compound, symmetry, experimental value, theory, V/N [Å3/atom]
La3GaO6, #36, -, DFT (r2SCAN), 15.8
rock-salt ZrC, Fm-3m, "volume 12.98 Å³/atom (298 K, diffraction)", DFT (r2SCAN), 13.1